| Compound | Symmetry | System | Method | Result | measured |
|---|---|---|---|---|---|
| CoICl | Cc | element: Co | r2SCAN+U+V | mean r2SCAN linear-response U 4.51 eV; r2SCAN linear-response inter-site V averaged over the ligands -0.24 eV | - |
| CaSiO3 | I4/mcm | - | DFT (r2SCAN) | formation enthalpy -3.08 eV atom⁻¹ | CaSiO3 (P-1): formation enthalpy = -1635 kJ/mol (298 K, Kubaschewski's thermochemical tables) |
| CoTeO4 | P21/c | - | r2SCAN+U+rVV10 | transport spin polarization for the optimal current direction 0.0 %; max. AM spin splitting 0.00 eV; mean altermagnetic band splitting 0.000 eV; energy gain of the most stable altermagnetic configuration over the lowest non-altermagnetic one -4.9 meV per magnetic atom | - |
| NbS2I2 | P-1 | - | HSEsol | calculated band gap Eg 2.25 eV | - |
| HfCu | Pm-3m | - | DFT (PBE) | maximum on-site magnetic moment 0.25 μ_B; spontaneous magnetization 0.19 T; absolute value of the spin polarization at EF 20 %; energy of the lowest non-ferromagnetic order relative to the ferromagnetic state 10.1 meV per magnetic atom | - |
| SrNi2B2 | C2/c | - | DFT (r2SCAN) | V/N 13.1 Å^3/atom | - |
| Li3Cu3V2O8 | Pm | - | DFT (r2SCAN) | high-frequency dielectric constant ε∞ (r2SCAN) 6.23 | - |
| LuPtGa | Pnma | - | DFT (r2SCAN) | mass per unit volume 13.14 g/cm³; decomposition energy (negative if stable) -72 meV/atom; cohesive energy Ec 5.47 eV atom⁻¹; electronic density of states at the Fermi level N(EF) 0.44 per eV per atom | - |